[rev-vdW-DF2] orthorhombic GeSe, two-dimensional (2D) nanosheet, thickness of 2 layers: E_vac − E_CBM = 3.7 eV; vs lab value: GeSe (Pnma): electron affinity = 4.27 eV (ionisation energy less the band gap)
[PBE] NiAl (space group No. 59), (001) slab, 20.4 Å thick film: workfunction = 3.8 eV; vs lab value: NiAl (Pm-3m): work function = 4.8 eV (single crystal, (110) face)
[SCAN] InGa3P4 (space group R3m), neutral Ga vacancy (site 3 of 3), 32-atom cell (remark: doubtful: the moment doesn't fit the electron count, so bands are partly filled on this k-mesh): total magnetization of the cell = 1.517 Bohr magnetons, largest atomic spin magnetic moment = 0.216 Bohr magnetons
[WC] HgMg3S2Te2 (space group P3m1), (11-20) surface, 10.8 Å film: E_vac − E_CBM = 3.8 eV
[r2SCAN] TiNbAl6 (space group No. 12), (010) slab, 5.8 Å thick film (remark: doubtful: it includes the strain energy of another functional's geometry): surface energy σ = 2.1 J/m²
[HSE03] Bi2OS2, zinc substitutional on bismuth (Zn_Bi) (4-fold site) in a sheet, on 1 of 8 sublattice sites (remark: doubtful: the run may have ended in a false, metastable or unconverged electronic or spin state): calculated maximum bandgap in the neighbourhood of the Fermi energy = 0.904 eV, calculated energy of the lowest unoccupied state relative to the highest occupied state = 0.000 eV, total magnetization of the cell = 0.393 Bohr magnetons, largest atomic spin magnetic moment = 0.002 Bohr magnetons
[PET-MAD-S 1.6 (machine-learned potential)] CdMg3SeTe2S (space group No. 25): shear sound speed (polycrystalline) = 2.037 km s⁻¹, elastic Debye temperature θD = 220.9 K
[r2SCAN+D3(BJ)] SnGe3 (space group No. 31), arsenic substitutional on tin (As_Sn) (site 1 of 2), on 1 of 8 sublattice sites: calculated energy of the lowest unoccupied state relative to the highest occupied state = 0.000 eV
[LDA+SOC] LaRhGe3 (space group I4mm), (100) surface, 4.4 Å film (remark: doubtful: it includes the strain energy of another functional's geometry): surface energy σ = 1.3 J/m²
[TASK] Cd3S2Se (space group No. 156), arsenic substitutional on selenium (As_Se) (site 2 of 2), As doping level: 25% (remark: doubtful: the moment doesn't fit the electron count, so bands are partly filled on this k-mesh): total magnetization of the cell = 0.556 Bohr magnetons, largest atomic spin magnetic moment = 0.207 Bohr magnetons
[PBE] SiGe (space group No. 8), (010) slab, 4.0-Å-thick slab passivated with hydrogen: E_vac − E_CBM = 3.0 eV
[PBE] Si4GeSn3 (space group No. 3), bismuth substitutional on silicon (Bi_Si) (site 1 of 3), Bi doping level: 12.5%: density of electronic states g(E) within roughly 0.4 eV on either side of the Fermi level = 0.190 states/eV per atom
[EAM (force field)] Co3NiCu2 (space group C2/m): shear modulus (VRH average) = 66.79 GPa, modulus of elasticity (Hill average) = 176.1 GPa, isotropic Poisson ratio (VRH) = 0.318, longitudinal sound speed in the polycrystalline material = 5.311 km s⁻¹, shear sound speed (polycrystalline) = 2.742 km s⁻¹, elastic Debye temperature θD = 407.4 K
[PBE] β-TaNO (space group P21/c): lattice constant a = 5.006 Å, b = 5.064 Å, unit cell dimension c = 5.221 Å; vs lab value: a = 4.968, b = 5.037, c = 5.185 Å (powder, on the paper's own axes)
[PET-OMat-S (machine-learned potential)] FeNi4 (space group No. 12), cobalt substitutional on nickel (Co_Ni), on 1 of 24 sublattice sites: substitution energy = 0.1 eV
[PET-MAD-S 1.6 (machine-learned potential)] Ag5Zn8 (space group No. 217), magnesium substitutional on zinc (Mg_Zn) (12-fold site), on 1 of 16 sublattice sites: substitution energy = -0.3 eV
[PBE+D3(BJ)] AgP2SbSe6 (space group No. 5), two-dimensional (2D) nanosheet, thickness 1 layer: cleaving energy = 0.3 J/m²
[PBEsol] nickeline (NiAs) (space group P63/mmc) (remark: doubtful): mean magnitude of the group velocity on the Fermi surface = 5.188 10⁵ m/s
[r2SCAN] InBNSb (space group No. 160), carbon substitutional on nitrogen (C_N), on 1 of 7 sublattice sites: density of electronic states g(E) within roughly 0.4 eV on either side of the Fermi level = 0.110 states/eV per atom
[rev-vdW-DF2] GaAl2Bi3 (space group No. 44), (010) slab, 20.2 Å thick film: ionization potential = 4.4 eV
[r2SCAN] TaNbW2S8 (space group Imm2), neutral W vacancy, 24-atom cell, from the pure elements (remark: doubtful: it includes the strain energy of another functional's geometry): defect formation enthalpy ΔHf = 6.0 eV
[PBE+D3(BJ)] In3GaSe4 (space group P3m1), S substituting for Se (site 4 of 4), 1 in 16: lattice constant a = 3.946 Å, unit cell dimension c = 16.52 Å, average distance from the dopant site to its 3 nearest neighbors = 2.537 Å, ΔV/V (per-atom volumes) = -0.657 %
[PBEsol] CdHgSSe (space group No. 25), neutral missing sulfur atom (v_S), 32-atom simulation cell, with respect to the elemental phases: defect formation enthalpy ΔHf = 2.0 eV
[SCAN] GeSi2N4 (space group No. 11), neutral missing nitrogen atom (v_N) (site 4 of 4), simulation box of 28 atoms (remark: doubtful): total magnetization of the cell = 0.500 Bohr magnetons, largest atomic spin magnetic moment = 0.109 Bohr magnetons